formula	symmetry	case	method	remark	result	experiment
RbNa7Co2O6	C2/m	-	DFT-PBE	-	calculated direct gap E_g^dir 0.65 eV	-
Co3VSe4	R3m	-	r2SCAN+rVV10	-	formation enthalpy -0.45 eV atom⁻¹	-
CuLi3SbO5	No. 2	-	DFT-PBEsol	-	volume per atom 9.6 A^3/atom	-
Pb6CrLiS2	No. 156	-	DFT-PBEsol	-	density ρ 9.37 g/cm^3; density of states at the Fermi energy 0.38 per eV per atom	-
OsFePbSrO6	No. 1	-	DFT-r2SCAN	-	density ρ 8.61 g/cm^3; cohesion energy 5.22 eV atom⁻¹	-
Mn2PN3	No. 36	-	DFT-r2SCAN	-	largest atomic magnetic moment 3.78 Bohr magnetons; J_s 0.00 T; lowest energy among non-FM spin configurations, referenced to FM -314.5 meV per magnetic atom	-
NbNiSe3	No. 12	-	r2SCAN+rVV10	the magnetic order is undecided	magnetic moment per atom 0.00 Bohr magnetons per atom	-
Co2Si3	No. 116	-	DFT (LDA)	-	magnetic moment per atom 0.00 Bohr magnetons per atom	-
Y4N2SeS2	No. 12	-	r2SCAN, on the structure from r2SCAN	-	ε_∞ (r2SCAN) 5.97	-
cesium tetrathiotungstate	No. 6	-	r2SCAN, static, by perturbation theory	-	static powder SHG coefficient 3.76 pm/V; maximum static SHG coefficient for parallel polarizations 7.82 pm/V	-
FeNa3O2	No. 136	-	DFT-r2SCAN	-	largest atomic magnetic moment 2.50 Bohr magnetons; J_s 0.00 T; lowest energy among non-FM spin configurations, referenced to FM -11 meV per magnetic atom	-
FeLiP	No. 129	-	DFT-PBE	-	largest atomic magnetic moment 0.34 Bohr magnetons; J_s 0.00 T; absolute value of the spin polarization at E_F 0.0 %; lowest energy among non-FM spin configurations, referenced to FM -1 meV per magnetic atom	-
KRbP2O6	No. 5	gap: HSE06, wavelength: 589, thickness: 500	an independent-particle absorption spectrum (r2SCAN, shifted to HSE06's gap)	-	calculated energy of the absorption threshold above the fundamental gap 0.59 eV; spread of the absorption onset energy E_onset between polarisations 0.66 eV; linear absorption coefficient at a wavelength of 589 nm 0.00 per μm; theoretical maximum solar cell efficiency for a film 500 nm thick 0.0 %; refractive index at 589 nm 1.52; birefringence at 589 nm 0.022	-
VNaH4	No. 99	-	DFT-r2SCAN	-	density ρ 2.57 g/cm^3; energy relative to competing phases 42 meV atom⁻¹; cohesion energy 2.71 eV atom⁻¹; density of states at the Fermi energy 0.05 per eV per atom	-
ReOCl3	C2/m	-	r2SCAN+rVV10	-	modulus of rigidity 24 GPa; elastic modulus (E) 59 GPa	-
ReCuSr2O6	No. 87	-	r2SCANh	-	calculated band gap E_g 0.88 eV	-
barium pyrocarbonate	No. 13	-	DFT-HSE06	-	calculated direct gap E_g^dir 6.69 eV	-
antimony trioxide	No. 67	-	DFT-PBE	-	calculated direct gap E_g^dir 3.38 eV	Sb2O3 (Pccn): optical gap = 3.32 eV (taking the transition as direct, at an unstated temperature, by diffuse reflectance, on a powder)
ScPt2CoO6	No. 74	-	r2SCAN+U	-	magnetic moment per atom 0.00 Bohr magnetons per atom	-
RhPtBi4	Cm	-	DFT-r2SCAN	-	density ρ 12.04 g/cm^3; energy relative to competing phases 61 meV atom⁻¹; cohesion energy 3.56 eV atom⁻¹; density of states at the Fermi energy 0.50 per eV per atom	-
NiCaH3	No. 221	-	DFT-PBEsol	-	density ρ 4.02 g/cm^3; density of states at the Fermi energy 0.17 per eV per atom	-
InBa2S3Cl	No. 36	-	DFT-r2SCAN	-	magnetic moment per atom 0.00 Bohr magnetons per atom	-
PtGdGe	No. 187	-	DFT-r2SCAN	the magnetic order is undecided	magnetic moment per atom 2.41 Bohr magnetons per atom	-
V2PoO7	F222	-	DFT-r2SCAN	-	formation enthalpy -1.87 eV atom⁻¹	-
LuAgTe2	P2/m	-	DFT-HSE06	-	calculated direct gap E_g^dir 1.70 eV	-
CaBe2B2N4	P4/m	-	DFT-PBE	-	volume per atom 7.6 A^3/atom	-
Ti3Os2Cu4	I4/mmm	-	DFT-PBE	-	density ρ 10.41 g/cm^3; cohesion energy 5.52 eV atom⁻¹; density of states at the Fermi energy 0.46 per eV per atom	-
calcium manganite	No. 148	-	DFT-r2SCAN	-	density ρ 4.14 g/cm^3; cohesion energy 5.34 eV atom⁻¹	-
NdNiGa	Pnma	-	DFT-PBE	-	density ρ 7.77 g/cm^3; energy relative to competing phases -17 meV atom⁻¹; density of states at the Fermi energy 0.64 per eV per atom	-
NiGeTe	No. 29	-	r2SCAN+rVV10	-	density ρ 7.81 g/cm^3; energy relative to competing phases 66 meV atom⁻¹; cohesion energy 3.98 eV atom⁻¹; density of states at the Fermi energy 0.17 per eV per atom	-
Pt3MnGe	No. 129	-	DFT-PBE	-	largest atomic magnetic moment 3.64 Bohr magnetons; J_s 0.00 T; absolute value of the spin polarization at E_F 0.0 %; lowest energy among non-FM spin configurations, referenced to FM -229 meV per magnetic atom	-
Am2NiLaO6	No. 10	-	DFT-r2SCAN	-	density ρ 9.55 g/cm^3; energy relative to competing phases 61 meV atom⁻¹; cohesion energy 5.87 eV atom⁻¹; density of states at the Fermi energy 0.49 per eV per atom	-